Computed values

trigonal GaB₂N₂P [P3m1] / r2SCAN0 / calculated band gap Eg: 2.45 eV
tetragonal LiCd₂P₂ (lithium cadmium phosphide) [I4/mmm] / MACE-MPA-0 (machine-learned potential) / heat of formation: -0.08 eV/atom
α-NaFeO2-type BiKS₂ / PET-OMAD-S (machine-learned potential) / incompressibility: 40 GPa
rock-salt SrO [Fm-3m], -1% biaxial strain in the (111) plane / DFT (PBEsol) / volume per atom: 16.7 A^3/atom [experiment: unstrained SrO (Fm-3m): volume = 17.01 Å³/atom (diffraction)]